Computed values

1. CsCl-type RuGa, +2% biaxial strain in the (110) plane: GGA-PBEsol (remark: without LO-TO splitting) ω_max(Γ) 230 cm⁻¹
2. cuprite cuprous oxide, +1% biaxial strain in the (001) plane: GGA-PBEsol (remark: without LO-TO splitting) ω_max(Γ) 655 cm⁻¹; vs experimental value: unstrained Cu2O (cuprite, Pn-3m): highest zone-centre phonon = 605 cm⁻¹ (single crystal, infrared reflectance with Kramers-Kronig transformation)
3. tetragonal KNaTe in P4/nmm: GGA-PBEsol (remark: without LO-TO splitting) ω_max(Γ) 185 cm⁻¹
4. orthorhombic ZrNb3C4 in Pmmm: PET-MAD-S 1.6 (machine-learned potential) (remark: without LO-TO splitting) ω_max(Γ) 658 cm⁻¹
5. δ′-niobium nitride, +2% biaxial strain in the (0001) plane, other dimensions held: GGA-PBE (remark: without LO-TO splitting) ω_max(Γ) 613 cm⁻¹
6. MoSi2-type Ti2Pd in I4/mmm, +0.75% biaxial strain in the (001) plane: MEAM (force field) (remark: doubtful: it relaxed to a cell whose proportions differ from the given one's by over 8%; without LO-TO splitting) ω_max(Γ) 265 cm⁻¹
7. B1 calcium sulfide, -0.8% biaxial strain in the (111) plane: GGA-PBEsol (remark: without LO-TO splitting) ω_max(Γ) 237 cm⁻¹; vs experimental value: unstrained CaS (Fm-3m): highest zone-centre phonon = 229 cm⁻¹ (single crystal, infrared reflection)
8. ZrAg2Zn in Fm-3m: GGA-PBEsol (remark: without LO-TO splitting) ω_max(Γ) 185 cm⁻¹